Simulation summary

1. RuNiAl2 intermetallic (#123), -0.5% strain applied along the [100] axis: WC electronic density of states near the Fermi level (within about 0.2 eV) 0.358 states/eV per atom, ⟨v_F⟩ 5.245 10⁵ m/s, ΔE vs. the undeformed cell 0.133 meV per atom, σ_uniaxial (tensile > 0) -1.181 GPa
2. Li6CS (#187): PBE electronic density of states near the Fermi level (within about 0.2 eV) 0.111 states/eV per atom, isotropic shear modulus μ (Hill approximation) 23.54 GPa, Hill-averaged Young's modulus 58.56 GPa, elastic tensor component C11 74.19 GPa, elastic tensor component C12 39.40 GPa, elastic tensor component C13 6.14 GPa
3. TaMoSe2Te2 (#187), +1.2% strain applied along the [1-100] axis: rev-vdW-DF2 electronic density of states near the Fermi level (within about 0.2 eV) 0.577 states/eV per atom, ΔE vs. the undeformed cell 1.258 meV per atom, σ_uniaxial (tensile > 0) 1.454 GPa
4. SnCuS2 (tin copper sulfide) (#99): MS2 electronic density of states near the Fermi level (within about 0.2 eV) 0.332 states/eV per atom, ⟨v_F⟩ 6.276 10⁵ m/s
5. NbZrS2Te2, nanosheet, +1.2% in-plane biaxial strain: r2SCAN+rVV10 electronic density of states near the Fermi level (within about 0.2 eV) 0.569 states/eV per atom
6. PdPtSn8 intermetallic (#21), +1.5% strain applied along the [100] axis: r2SCAN electronic density of states near the Fermi level (within about 0.2 eV) 0.351 states/eV per atom, ΔE vs. the undeformed cell 1.141 meV per atom, σ_uniaxial (tensile > 0) 1.168 GPa
7. FeSb2 (Pnnm): TPSS (remark: doubtful) electronic density of states near the Fermi level (within about 0.2 eV) 0.318 states/eV per atom
8. HfNbCN (#160): r2SCAN+rVV10 electronic density of states near the Fermi level (within about 0.2 eV) 0.323 states/eV per atom, ⟨v_F⟩ 6.774 10⁵ m/s
9. WP (tungsten phosphide) (#109), +3% uniaxial deformation along [100], cell otherwise fixed: PBEsol electronic density of states near the Fermi level (within about 0.2 eV) 0.542 states/eV per atom, ⟨v_F⟩ 4.730 10⁵ m/s, ΔE vs. the undeformed cell 16.08 meV per atom, σ_uniaxial (tensile > 0) 11.80 GPa
10. TaMoCo6 (P4/mmm), at 10 GPa: r2SCAN electronic density of states near the Fermi level (within about 0.2 eV) 0.794 states/eV per atom
11. TaSe2 (tantalum selenide), nanosheet: PBE electronic density of states near the Fermi level (within about 0.2 eV) 0.595 states/eV per atom
12. TiMoRu2 (P4/mmm): PBE+SOC electronic density of states near the Fermi level (within about 0.2 eV) 0.755 states/eV per atom, ⟨v_F⟩ 4.333 10⁵ m/s
13. ZrPt2NiSi4 (zirconium platinum nickel silicide) (#6), +2.4% uniaxial deformation along [001], cell otherwise fixed: PBE electronic density of states near the Fermi level (within about 0.2 eV) 0.569 states/eV per atom, ΔE vs. the undeformed cell 4.982 meV per atom, σ_uniaxial (tensile > 0) 3.864 GPa
14. ordered Si0.5Sn0.5 (#119): PBEsol electronic density of states near the Fermi level (within about 0.2 eV) 0.398 states/eV per atom, ⟨v_F⟩ 12.55 10⁵ m/s
15. Ni2InBi intermetallic (#31), +1.2% strain applied along the [010] axis: PBE electronic density of states near the Fermi level (within about 0.2 eV) 0.682 states/eV per atom, ΔE vs. the undeformed cell 0.511 meV per atom, σ_uniaxial (tensile > 0) 0.465 GPa
16. rhombohedral BiFeO3: PBEsol (remark: not the ground state) electronic density of states near the Fermi level (within about 0.2 eV) 0.619 states/eV per atom, spin polarisation of the electronic states near the Fermi level -64.71 %, largest single-site spin moment (m_max) 2.795 Bohr magnetons; vs lab value: ordered moment 3.8 μB (for Fe, approximate)
17. Ti3VSi2Ge2 (#47): revPBE electronic density of states near the Fermi level (within about 0.2 eV) 0.674 states/eV per atom
18. PtAu3 intermetallic (#221), lattice fixed to that of Ru3Pt: PBE+SOC (remark: doubtful) electronic density of states near the Fermi level (within about 0.2 eV) 0.385 states/eV per atom, ⟨v_F⟩ 7.369 10⁵ m/s
19. CoAu2Ag intermetallic (#25), (001) in-plane biaxial strain of +1.5%: PBE electronic density of states near the Fermi level (within about 0.2 eV) 1.104 states/eV per atom, ⟨v_F⟩ 2.650 10⁵ m/s, spin polarisation of the electronic states near the Fermi level -70.63 %, largest single-site spin moment (m_max) 1.831 Bohr magnetons, ΔE vs. the undeformed cell 5.111 meV per atom, average in-plane stress (tensile positive) 2.063 GPa
20. TaNb2N3 (tantalum niobium nitride) (#187), (0001) in-plane biaxial strain of +2.25%: PBEsol electronic density of states near the Fermi level (within about 0.2 eV) 0.109 states/eV per atom, ΔE vs. the undeformed cell 25.06 meV per atom, average in-plane stress (tensile positive) 16.28 GPa
21. NiCu intermetallic (#141): PBE (remark: doubtful) electronic density of states near the Fermi level (within about 0.2 eV) 1.137 states/eV per atom
22. EuTiO3 (Pm-3m), -2.4% biaxial strain in the (110) plane: PBEsol (remark: doubtful) electronic density of states near the Fermi level (within about 0.2 eV) 0.713 states/eV per atom, spin polarisation of the electronic states near the Fermi level 74.05 %
23. ordered CdSe0.5Te0.5 (#166): PBE electronic density of states near the Fermi level (within about 0.2 eV) 0.322 states/eV per atom, ⟨v_F⟩ 4.353 10⁵ m/s
24. RuCuAg intermetallic (#107): PBEsol electronic density of states near the Fermi level (within about 0.2 eV) 0.934 states/eV per atom, ⟨v_F⟩ 3.659 10⁵ m/s
25. Au4CuIn2Sn intermetallic (#25), external pressure of 4 GPa: r2SCAN electronic density of states near the Fermi level (within about 0.2 eV) 0.322 states/eV per atom
26. NaCl-type InAs: SCAN electronic density of states near the Fermi level (within about 0.2 eV) 0.547 states/eV per atom, ⟨v_F⟩ 8.317 10⁵ m/s
27. NbMoCN (#156): r2SCAN electronic density of states near the Fermi level (within about 0.2 eV) 0.150 states/eV per atom
28. delta-AuSn (#194), +1% strain applied along the [11-20] axis: WC electronic density of states near the Fermi level (within about 0.2 eV) 0.326 states/eV per atom, ⟨v_F⟩ 11.53 10⁵ m/s
29. FeRu (P4/nmm), +1.5% biaxial strain in the (001) plane: PBEsol electronic density of states near the Fermi level (within about 0.2 eV) 1.073 states/eV per atom, spin polarisation of the electronic states near the Fermi level 2.33 %, largest single-site spin moment (m_max) 2.264 Bohr magnetons, ΔE vs. the undeformed cell 4.756 meV per atom, average in-plane stress (tensile positive) 4.218 GPa
30. TiMoN2 (titanium molybdenum nitride) (#194): PBEsol electronic density of states near the Fermi level (within about 0.2 eV) 0.390 states/eV per atom
31. Ni (#225), -0.8% strain applied along the [001] axis: LDA electronic density of states near the Fermi level (within about 0.2 eV) 1.685 states/eV per atom, ⟨v_F⟩ 2.816 10⁵ m/s, spin polarisation of the electronic states near the Fermi level -78.78 %, largest single-site spin moment (m_max) 0.639 Bohr magnetons; vs lab value: unstrained Ni (Fm-3m): ordered moment 0.62 μB (for Ni, neutron scattering)
32. Zr2NbN3 (zirconium niobium nitride) (#164), (0001) in-plane biaxial strain of +2%: PBEsol electronic density of states near the Fermi level (within about 0.2 eV) 0.371 states/eV per atom, average in-plane stress (tensile positive) 8.738 GPa